Computed values

cubic titanium(IV) carbide
functional: GFN1-xTB (tight binding)
remark: without LO-TO splitting
highest Γ-point phonon frequency: 381 cm-1

Fe2CoNi in P-6m2, +1% biaxial strain in the (11-20) plane
functional: DFT (PBEsol)
strain perpendicular to the (112̄0) plane: -0.845 %

WP (tungsten monophosphide) in P6̄m2, no. 187
functional: DFT (PBE)
Debye temperature from elastic constants: 458.6 K
experiment: WP (Pnma): Debye temperature = 472 K (single crystal, calorimetric, low-temperature specific heat)

VGeSi in I4mm, no. 107
functional: PET-MAD-S 1.6 (machine-learned potential)
lowest Γ-point phonon frequency excluding acoustic modes (imaginary reported as negative): 234.0 cm-1

Li₂Pr₂Cr₃O₁₀ in C2/m, no. 12
functional: PBE+U
remark: 4f levels left out
computed band gap on the k-point mesh, which may exceed the true gap (0 if below 0.1 eV): 0.66 eV

CeB₃C₃ in R3m, no. 160, (0001) in-plane biaxial strain of +1.5%
functional: DFT (r2SCAN)
remark: doubtful: the cells may be in different spin or electronic states, so their differences needn't come from the stated change
mean density of states in a window of roughly ±0.2 eV centred on E_F: 0.509 states/eV per atom

Ga4AlSbAs4 in R3m
functional: SevenNet-0 (machine-learned potential)
remark: without LO-TO splitting
highest Γ-point phonon frequency: 295 cm-1

Cu₂As in P4/nmm, no. 129
functional: PET-OMat-S (machine-learned potential)
formation energy: 0.02 eV/atom

TaCrN₂ in Pmm2, no. 25
functional: MACE-MPA-0 (machine-learned potential)
isotropic shear modulus μ (Hill approximation): 145.3 GPa
Hill-averaged Young's modulus: 370.6 GPa
ν (Hill average): 0.275
speed of sound (longitudinal, polycrystalline): 6.473 km/s
S-wave velocity of the polycrystalline material: 3.606 km/s
Debye temperature from elastic constants: 560.7 K

W₂S₃Se in P3m1, no. 156
functional: PET-OMAD-S (machine-learned potential)
remark: doubtful: it includes the strain energy of another functional's geometry
formation energy: -0.82 eV/atom

CsCl-type cobalt monosilicide
functional: DFT (PBEsol)
length of lattice vector a: 2.753 angstrom
density ρ: 6.926 g/cm^3
average nearest-neighbour interatomic distance: 2.384 angstrom
experiment: CoSi (B20, P213): density = 6.5 g/cm³

ZrHfO₄ in P4̄m2, no. 115, under biaxial strain of +2% in the (001) plane, other dimensions fixed
functional: GW (G0W0 from PBE)
computed energy gap: 5.47 eV

RbKS₃ in Cmc2₁, no. 36, +1.5% [001] uniaxial strain
functional: DFT (PBEsol)
length of lattice vector a: 7.347 angstrom
b lattice parameter: 9.960 angstrom
c-axis lattice parameter: 7.589 angstrom
density ρ: 2.640 g/cm^3
average nearest-neighbour interatomic distance: 2.532 angstrom
shortest K nearest-neighbour distance: 3.097 angstrom

TaW₂Mo in C2/c, no. 15
functional: EAM (force field)
bulk modulus: 266 GPa

TiW in Cmmm, no. 65, (001) in-plane biaxial strain of +2%
functional: DFT (PBE)
computed energy gap: 0.00 eV

HfTiV2O8 in Cmm2, +2% biaxial strain in the (010) plane, other dimensions held
functional: DFT (PBEsol)
magnetic moment per atom: 0.17 Bohr magnetons per atom